Simulation summary

According to B3PW91, C₁₂H₁₂N₂Te₂ (No. 2) (at 6 GPa) has a calculated smallest direct gap of 2.300 eV. According to HSE06, Ge2ZnO2Cl2 (C2/m) has a calculated smallest direct gap of 3.576 eV. At the HSE06+D3 level, C₇H₅AtO₂ (No. 4) shows a calculated smallest direct gap of 3.180 eV. According to HSE06, RaAs₂O₆ (No. 162) (+0.8% uniaxial strain along [1-100]) has a calculated smallest direct gap of 5.452 eV, an energy relative to the unstrained cell of 0.515 meV/atom and a uniaxial stress, positive in tension of 1.615 GPa. At the HSE06+D3 level, molybdenum hexafluoride (No. 162) (at 0.5 GPa) shows a calculated smallest direct gap of 6.078 eV. At the r²SCAN level, ordered MoS₁.₅Se₀.₅ (No. 160) shows a calculated smallest direct gap of 1.008 eV. According to RS-DDH, C₂H₆Br₅SeTa (No. 36) (at 2 GPa) has a calculated smallest direct gap of 3.385 eV. According to HSE06, lanthanum gallium hydride (LaGaH₆) (No. 166) has a calculated smallest direct gap of 2.363 eV, an elastic constant C11 of 152.8 GPa, an elastic constant C12 of 32.38 GPa, an elastic constant C13 of 27.11 GPa, an elastic constant C33 of 93.80 GPa and an elastic constant C44 of 1.92 GPa. At the LDA level, C₄H₂N₂O₄ (No. 14) (at 3 GPa) shows a calculated smallest direct gap of 1.952 eV. According to HSE06, Ruddlesden-Popper barium orthostannate (No. 139) has a calculated smallest direct gap of 4.808 eV, a shear modulus (Hill average) of 56.67 GPa, a Young's modulus (Hill average) of 144.9 GPa, an elastic constant C11 of 196.8 GPa, an elastic constant C12 of 55.08 GPa and an elastic constant C13 of 71.61 GPa. According to HSE06, Mg2MnWO6 (P21/c) (spins alternating (001) planes) has a calculated smallest direct gap of 2.146 eV and a largest spin moment on one atom of 4.522 μB. According to LAK, scandium copper oxide (ScCuO₃) (No. 57) (on the lattice of YCuO3) has a calculated smallest direct gap of 1.420 eV. According to TPSSh, ordered Mg₀.₅Hg₀.₅Te (No. 31) (+1.5% uniaxial strain along [010]) has a calculated smallest direct gap of 1.267 eV. According to rev-vdW-DF2, W4S6TeSe (P1) has a calculated smallest direct gap of 1.435 eV. At the vdW-DF-C09 level, potassium lithium chromium oxide (KLiCrO₄) (No. 82) (-1% biaxial strain in the (001) plane) shows a calculated smallest direct gap of 3.246 eV. Measurements on SnBr2 (Pnma) find a band gap of 3.4 eV (powder, 300 K, diffuse reflectance). According to GW (G0W0@r2SCAN), SnBr2 (P-3m1) has a calculated smallest direct gap of 3.134 eV. At the non-SCC DFTB+LJ (tight binding) level, C30H18 (C2/c) (at 4 GPa) shows a calculated smallest direct gap of 1.617 eV. At the HSE06 level, Be₃Cd₃SeTe₅ (No. 156) shows a calculated smallest direct gap of 1.561 eV and a hole mass (harmonic mean over directions) of 0.392 m_e. At the r2SCAN+D4 level, C₂H₆Hg₂O₆Te₂ (No. 15) (at 6 GPa) shows a calculated smallest direct gap of 2.191 eV. According to TASK, barium bismuth bromide (Ba₂BiBr) (No. 166) (-3% biaxial strain in the (0001) plane, other dimensions held) has a calculated smallest direct gap of 1.899 eV. At the HSE06+D3 level, ZrSeS₄ (No. 10) shows a calculated smallest direct gap of 1.648 eV, a shear modulus (Hill average) of 19.61 GPa, a Young's modulus (Hill average) of 48.19 GPa and a Poisson's ratio (Hill average) of 0.229. According to DD-r2SCANH, C₄H₂₁NO₆ (No. 11) (at 0.5 GPa) has a calculated smallest direct gap of 8.867 eV. According to GW (G0W0@r2SCAN), BaMg₂Si₂O₇ (No. 15) (-1% uniaxial strain along [100]) has a calculated smallest direct gap of 7.417 eV. According to HSE06, BaSCl (No. 12) has a calculated smallest direct gap of 3.353 eV.